Calculated properties

Formula, Symmetry, System, Functional, Computed energy band gap [eV], observed
trigonal ZnMgO2, P3m1, "12% unlike-species pairs, P3m1 ordering", HSE06@PBE, 2.95, "ZnMgO2 (alloy, P63mc): band gap = 4.5 eV (film)"